First-principles data

DFT-r2SCAN gives Sc3AlN (Pm-3m) a cell volume per atom of 17 Å^3/atom.
GW (G0W0@PBE) predicts that galena (lead(II) sulfide) (at 2 GPa) has a theoretical lowest direct bandgap of 0.484 eV. In the lab, PbS (rocksalt, Fm-3m) at ambient pressure shows a smallest direct gap of 0.41 eV (300 K).
PET-MAD-S 1.6+D3(BJ) (machine-learned potential) predicts that wurtzite AlN (P63mc) (-0.75% biaxial strain in the (0001) plane) has a strain energy Es of 1.667 meV per atom and a ⟨σ∥⟩ (tension positive) of -3.516 GPa.
DFT-PBEsol gives ordered Sc0.5In0.5N (P3m1) (biaxially strained by +2.4% in the (0001) plane) a GH of 35.72 GPa, a Young's modulus E in the Hill approximation of 96.07 GPa, a single-crystal elastic constant C11 of 215.1 GPa, a single-crystal elastic constant C12 of 118.4 GPa and a single-crystal elastic constant C13 of 106.1 GPa.
DFT-PBEsol predicts that T2-MgAl2C2 (P-3m1) has a cell volume per atom of 11 Å^3/atom. Experiment gives it a volume of 11.49 Å³/atom (298 K, diffraction).
PBE+D3(BJ) gives Janus SnSSe (P3m1) (+3% biaxial strain in the (0001) plane) a lowest ω_opt(Γ) (< 0 if imaginary) of 141.2 cm-1.
DFT-r2SCAN gives fluorite titania a formation energy of -3.1 eV atom⁻¹. Measurements on TiO2 (rutile, P42/mnm) find a formation enthalpy of -945 kJ/mol (298.15 K).
DFT-PBEsol gives TiAgRu2 (I-4m2) a product of resistivity and electron mean free path, averaged over directions of 11.40 10⁻¹⁶ Ω m², an in-plane ρ0 × λ (⊥ c) of 9.789 10⁻¹⁶ Ω m², a ρ0 × λ (∥ c) of 16.97 10⁻¹⁶ Ω m² and a Poisson's ratio (Hill) of 0.321.
DFT-PBEsol gives zinc-blende GaAs (F-43m) (at 6 GPa) (remark: without LO-TO splitting) a top zone-centre optical mode of 287 cm-1. Measurements on GaAs (F-43m) at ambient pressure find a highest zone-centre phonon of 267.5 cm⁻¹ (zone-centre TO phonon).
PET-OMAD-S (machine-learned potential) predicts that B2 YAu (Pm-3m) has a cell volume per atom of 22 Å^3/atom. In experiments on it, the volume is 22.54 Å³/atom (diffraction).
DFT-r2SCAN gives CsCl-type ScAg a cell volume per atom of 20 Å^3/atom. When it is measured, the volume is 19.86 Å³/atom (diffraction).
DFT-PBE predicts that B1 strontium sulphide (strained +1.5% in shear between [001] and [110]) (remark: doubtful) has an electron effective mass of 0.40 m_e.
PET-OMAD-S (machine-learned potential) predicts that half-Heusler yttrium platinum antimonide (at 1.5 GPa) has an average lattice thermal conductivity at 300 K of 7.186 W/(m·K) and a κl,avg (300 K, no isotope scattering) of 7.218 W/(m·K).
DFT-PBEsol predicts that ordered Mg0.5Zn0.5O (P-4m2) has a cell volume per atom of 12 Å^3/atom.
PW91 predicts that CdCuP (P63/mmc) has an electronic DOS in a window of about ±0.2 eV centered on the Fermi energy of 0.281 states/eV per atom.
DFT-PBEsol predicts that KF (Fm-3m) has a longitudinal wave speed cL in a polycrystal of 4.753 km s⁻¹, a transverse wave speed cT in a polycrystalline solid of 2.659 km s⁻¹ and a Debye temperature from elastic constants of 333.0 K. Measurements on it find a longitudinal speed of sound of 4.641 km/s (298 K), a transverse speed of sound of 2.55 km/s (rock salt, polycrystal) and a Debye temperature of 336 K (measured at about half the Debye temperature).
DFT-PBEsol gives ScGaN2 (R3m) (remark: without LO-TO splitting) a top zone-centre optical mode of 639 cm-1.
r2SCAN+rVV10 predicts that epsilon-iron monosilicide (P213) has a theoretical bandgap of 0.3 eV. Measurements on FeSi (P213) find a band gap of 0.06 eV (cubic, approximate, below 100 K; gap closes at higher temperature).
DFT-PBEsol predicts that IrCu (Pmmn) has a lowest ω_opt(Γ) (< 0 if imaginary) of 100.3 cm-1, an electron-phonon mass enhancement parameter λ of 0.383 and a mean free path of electrons at 300 K of 5.455 nm.
DFT-PBE gives Mo2CGe (P63/mmc) (lattice parameters set to Ti2CGe values) an electronic DOS in a window of about ±0.2 eV centered on the Fermi energy of 0.565 states/eV per atom.
SCAN gives B1 barium telluride (at 3 GPa) a cell volume per atom of 41 Å^3/atom. Experimentally, BaTe (Fm-3m) at ambient pressure has a volume of 42.62 Å³/atom (diffraction).
MACE-MPA-0 (machine-learned potential) predicts that HfTaSi (Ima2) has a bulk modulus K of 189 GPa.
DFT-PBEsol predicts that GaAl2As3 (P3m1) has a cell volume per atom of 23 Å^3/atom.
DFT-PBEsol predicts that rock-salt sodium bromide (Fm-3m) (at 1.5 GPa) has a cell volume per atom of 24 Å^3/atom. Measurements on NaBr (Fm-3m) at ambient pressure find a volume of 26.64 Å³/atom (diffraction).